First-principles data

formula  symmetry  functional  remark  result  observed
cubic Gd₃Ga₅O₁₂  Ia3̄d, no. 230  DFT (r2SCAN)  -  average volume per atom 11.8 Å3/atom  volume 11.87 Å³/atom (diffraction)
rhombohedral BaLaNbVO₆(101̄1)  R3̄, no. 148  DFT (r2SCAN)  perhaps lowered by a distortion  surface energy γ 1.24 J/m2  -
trigonal CdSb₄Te₄  P3̄m1, no. 164  r²SCAN+D4  -  net magnetization 0.00 μB/atom  -
triclinic Ni₂IrO₅  P1̄, no. 2  hybrid DFT (HSE06)  -  net magnetization 0.00 μB/atom  -